Ba3HfF10 [#47] was studied in HSE06@PBE, where its computed Eg^dir equals 7.850 eV.
SnPtS4 [#10] ((001) in-plane biaxial strain of -2%) was studied in LDA, where its computed Eg^dir equals 0.833 eV.
Ca2SnGeF8 [#99] (same cell size and shape as Sr2SnGeF8) was studied in PBE0@PBE, where its computed Eg^dir equals 5.812 eV.
Within PBE+D3(BJ), Al2PAs [#156] ((0001) in-plane biaxial strain of -2%) is found to have a computed Eg^dir of 2.093 eV.
WMoO6 [#99] ((001) in-plane biaxial strain of -1%) was studied in r²SCAN, where its computed Eg^dir equals 0.468 eV.
wurtzite SiC was studied in GW (G0W0@LDA), where its computed Eg^dir equals 4.974 eV. When SiC (3C, F-43m) is measured, the smallest direct gap is 6.0 eV (298 K).
CsKH6HfO6 [#146] was studied in r²SCAN, where its computed Eg^dir equals 5.607 eV.
rutile SnO2 [P42/mnm] (+3.6% biaxial strain in the (001) plane) was studied in LAK, where its computed Eg^dir equals 1.578 eV. In experiments on SnO2 (P42/mnm), the band gap is 3.5 eV (n-type electrode).
BN [#187] (P = 4 GPa) was studied in GW (G0W0@PBE), where its computed Eg^dir equals 6.046 eV. Experiment gives BN (hexagonal (layered), P63/mmc) a smallest direct gap of 6.42 eV (film, 300 K, photocurrent excitation spectroscopy).
Within GW (G0W0@PBE), cubic LaAlO3 [Pm-3m] is found to have a computed Eg^dir of 4.958 eV. Experimentally, LaAlO3 (R-3c) has a band gap of 5.6 eV (single crystal, optical measurement).
Bi2Sb2S3Se3 [#160] (+1.5% uniaxial deformation along [1-100]) was studied in HSE03, where its computed Eg^dir equals 0.574 eV.
Within GW (G0W0@PBE), InSbSe2Te [#160] ((0001) in-plane biaxial strain of +2%) (remark: doubtful: the step to a band edge, which was taken from another method's bands, may not hold here) is found to have a computed Eg^dir of 0.532 eV.
Within HSE06, ScInAlN3 [#44] (-1.5% uniaxial deformation along [001]) is found to have a computed Eg^dir of 3.478 eV.
Within HSEsol, YTaO4 [#115] (P = 6 GPa) is found to have a computed Eg^dir of 4.315 eV. Measurements on YTaO4 (C2/c) at ambient pressure find a band gap of 5.0 eV (transmittance).
Within WC, Cu6CdCl8 [#225] is found to have a computed Eg^dir of 0.153 eV.
Within r²SCAN+D3(BJ), zincblende AlN (same cell size and shape as GaN) is found to have a computed Eg^dir of 3.952 eV. When AlN (F-43m) is measured, the smallest direct gap is 5.93 eV (film, spectroscopic ellipsometry).